Calculated properties

| compound | space group | system | experiment | method | remark | result |
|---|---|---|---|---|---|---|
| tetragonal K2VCl5Br | I4mm | - | - | PET-OMat-S (machine-learned potential) | without LO-TO splitting | highest zone-center phonon 316 cm⁻¹ |
| rhombohedral La2Fe17 | R-3m | - | - | GGA-PBEsol | - | lattice constant a 8.356 Å; lattice constant c 12.17 Å; density 8.306 g/cm³; mean distance to the nearest neighbour 2.443 Å |
| rhombohedral RbPbCl3 | R-3 | +0.8% (11-20) biaxial strain | - | r²SCAN | - | volume 36.6 Å³ per atom |
| hexagonal Mn3Sn | P63/mmc | at a pressure of 2 GPa | Mn3Sn (P63/mmc) at ambient pressure: ordered moment = 3 μB (for Mn, by neutron diffraction) | HSE | - | density of states within about 0.2 eV of the Fermi level 0.391 states/eV per atom; spin polarisation near the Fermi level -29.80 %; largest spin moment on one atom 3.548 μB |
| rhombohedral CaAgTeI | R-3m | - | - | rMS-RPBEl | doubtful: it includes the strain energy of another functional's geometry | formation energy -1.06 eV per atom |
| trigonal Mo2Ru3 | P3m1 | - | - | PET-OMAD-S (machine-learned potential) | without LO-TO splitting | highest zone-center phonon 245 cm⁻¹ |
| trigonal SrRhO6Br | P312 | - | - | HSE | - | density 5.137 g/cm³; lattice constant a 5.040 Å; lattice constant c 5.383 Å |
| rock-salt SnTe | - | - | band gap = 0.18 eV (rock salt) | r²SCAN | doubtful: the gap is so narrow that the bands may be crossed or inverted | computed smallest direct gap 0.139 eV |
| trigonal FeIr2 | P-3m1 | ↑↑ spin arrangement | - | HSE | - | magnetic moment 1.13 μB per atom |
| monoclinic C3H6CrN2O6 | P21/m | (001) biaxial strain, ε∥ = -2.25%, ε⊥ = 0 | - | SG4 | doubtful | hole mass (harmonic mean over directions) 4.818 m_e |
| tetragonal Fe2AgMg3 | P4/mmm | - | - | MACE-MPA-0 (machine-learned potential) | - | elastic constant C44 51.82 GPa; Poisson's ratio (Hill average) 0.289; longitudinal speed of sound in a polycrystal 4.935 km/s; transverse speed of sound in a polycrystal 2.690 km/s; elastic Debye temperature 352.1 K |
| hR24-WB3 | - | - | - | HSE | - | computed band gap 0.00 eV |